## Cd3HgZn2S6 (P3m1)
DFT-PBEsol results
volume: 22.9 Å³/atom

## BaSr2CaSe4 (Cmmm)
PBEsol0+SOC results
volume: 30.0 Å³/atom

## ZrMo2Si6 (zirconium molybdenum silicide) (C222, No. 21)
WC results
volume: 14.3 Å³/atom

## orthorhombic RuB2, +0.5% biaxial strain in the (100) plane
DFT-PBEsol results
volume: 8.9 Å³/atom
measured: unstrained RuB2 (Pmmn): volume = 8.97 Å³/atom (diffraction)

## AlIn3N4 (aluminum indium nitride) (P-43m, No. 215)
DFT-PBEsol results
volume: 14.1 Å³/atom

## intermetallic Ni3Pb (I4/mmm, No. 139)
DFT-HSE06 results
volume: 13.2 Å³/atom

## Al2Se5 (aluminum selenide) (I4/m, No. 87), -0.5% biaxial strain in the (001) plane
r2SCAN+D3(BJ)-ATM results
volume: 24.2 Å³/atom

## YAlSe3 (yttrium aluminum selenide) (R3m, No. 160)
r2SCAN+D3(BJ) results
volume: 24.6 Å³/atom

## AuCa2O2I (R-3m, No. 166)
DFT-r2SCAN results
volume: 21.6 Å³/atom

## CuSi (Immm), at 10 GPa
DFT-PBEsol results
volume: 12.8 Å³/atom

## In5As4Sb (R3m, No. 160), at 1.5 GPa
DFT-PBEsol results
volume: 28.7 Å³/atom

## intermetallic CuAl2 (Cmmm, No. 65)
PET-OMat-S (machine-learned potential) results
volume: 14.5 Å³/atom
measured: CuAl2 (I4/mcm): volume = 14.96 Å³/atom (diffraction)

## intermetallic CsNa2Bi (Pmmn, No. 59), at 6 GPa
r2SCAN+SOC results
volume: 27.7 Å³/atom

## BaAu2GaGe (barium gold gallium germanide) (I-4m2, No. 119)
DFT-PBEsol results
volume: 22.4 Å³/atom

## ZrHfCN (Pmm2, No. 25)
r2SCAN+D3(BJ)-ATM+SOC results
volume: 12.2 Å³/atom

## intermetallic TaW3Mo4 (Pmm2, No. 25)
HSEsol results
volume: 15.8 Å³/atom

## SnVGe2 (Pmc21)
DFT-PBEsol results
volume: 19.9 Å³/atom

## CSi3 (P2/m, No. 10)
DFT-r2SCAN results
volume: 15.0 Å³/atom

## RbIrS2 (R-3m)
SOGGA results
volume: 20.3 Å³/atom

## SnTiS2Se2 (Pm, No. 6), at 2 GPa
rVV10 results
volume: 22.5 Å³/atom

## Na2LaScSeS3 (Pm)
DFT-HSE06 results
volume: 23.7 Å³/atom

## Ge4C (R3m, No. 160)
DFT-PBEsol results
volume: 18.3 Å³/atom

## LaCo2Ge2 (lanthanum cobalt germanide) (I4/mmm, No. 139)
HSE12 results
volume: 16.7 Å³/atom

## Sr2MnO3 (strontium manganese oxide) (Immm, No. 71), -0.5% uniaxial strain along [010]
DFT-r2SCAN results
volume: 14.7 Å³/atom